With PBE, we obtain for an indium-for-tin substitution (In_{Sn}) in a sheet of ZrSn₂S₆ (1 of 6 replaced) a lattice constant a of 3.653 Å, a lattice constant b of 19.50 Å, a height between the outermost atoms of 3.167 Å, a mean distance from the doped site to its 6 nearest neighbours of 2.670 Å and a change in area per atom of -0.162 %.
With r2SCAN, we obtain for a tin-for-germanium substitution (Sn_{Ge}) in WGeSi in I4mm, tetragonal (1 of 9 replaced) a lattice constant a of 3.284 Å, a lattice constant c of 8.058 Å, a mean distance from the doped site to its 10 nearest neighbours of 2.737 Å and a change in volume per atom of 1.830 %.
Calculations on ordered AlP₀.₂₅As₀.₇₅ in Cm, monoclinic with PBE yield a lattice constant a of 13.30 Å, a lattice constant b of 4.014 Å, a lattice constant c of 6.947 Å, a density of 3.306 g/cm³, a mean distance to the nearest neighbour of 2.434 Å and a β of the conventional cell of 100.1 °.
With PBE+D3(BJ), we obtain for TiSnS2Se2 in P3m1 a lattice constant a of 3.586 Å and a lattice constant c of 11.85 Å.
Calculations on cubic Mg₂Ge with PBEsol yield a lattice constant a of 6.360 Å. When it is measured, a = 6.379 Å (CaF2 type, powder X-ray diffraction).
With LDA, we obtain for V substituting for Ti in Pb2ZrTiO6 in P4mm (1 in 4) a lattice constant a of 3.964 Å, a lattice constant c of 8.259 Å, a mean distance from the doped site to its 6 nearest neighbours of 1.951 Å and a change in volume per atom of -0.533 %.
With PBEsol, we obtain for In2Ga2AlP5 in Cm a lattice constant a of 13.16 Å, a lattice constant b of 3.965 Å, a lattice constant c of 9.731 Å, a density of 4.134 g/cm³, a mean distance to the nearest neighbour of 2.391 Å and a β of the conventional cell of 119.4 °.
Calculations on a niobium-for-titanium substitution (Nb_{Ti}) in D022 TiAl₃ in I4/mmm, tetragonal (1 of 9 replaced) with r2SCAN yield a lattice constant a of 3.821 Å, a lattice constant c of 8.567 Å, a mean distance from the doped site to its 12 nearest neighbours of 2.824 Å and a change in volume per atom of 0.082 %.
With r2SCAN+D3(BJ), we obtain for an arsenic-for-sulfur substitution (As_{S}) (site 2 of 4) in TiMoS₄ in R3m, rhombohedral (1 of 16 replaced) a lattice constant a of 3.251 Å, a mean distance from the doped site to its 3 nearest neighbours of 2.557 Å and a change in volume per atom of -0.567 %.
With PBEsol, we obtain for Ge substituting for Al in GaAlN2 in P3m1 (1 in 9) a lattice constant a of 3.159 Å, a lattice constant c of 5.131 Å, a mean distance from the doped site to its 4 nearest neighbours of 1.938 Å and a change in volume per atom of 1.525 %.
Calculations on Al substituting for Mg in MgYTl in P-62m (16.7% Al) with r2SCAN yield a lattice constant a of 7.506 Å, a lattice constant c of 4.606 Å, a mean distance from the doped site to its 12 nearest neighbours of 3.250 Å and a change in volume per atom of -1.054 %.
Calculations on CePd₂Si₂ in I4/mmm, tetragonal (at a (001) biaxial strain of -1.6%) with PBEsol yield a lattice constant a of 4.066 Å and a lattice constant c of 10.16 Å. In experiments on unstrained CePd2Si2 (I4/mmm), a = 4.239, c = 9.889 Å (293 K, neutron powder diffraction).